First-principles data

formula	space group	case	theory	remark	V/N [Å³ per atom]	measured
MgSnBi2	I-42d	at 3 GPa	mBEEF	-	34.9	-
C14H14B2N2O12Pt	No. 2	at p = 6 GPa	rVV10	doubtful: the cell isn't fully relaxed	8.2	C14H14B2N2O12Pt (P-1) at ambient pressure: volume 10.03 Å³/atom (173 K, diffraction)
NiSi2P3	No. 44	-3% uniaxial strain parallel to [001]	DFT-PBEsol	-	16.9	-
Ga2AlNAs2	No. 164	-	PET-OMAD-S (machine-learned potential)	-	15.3	-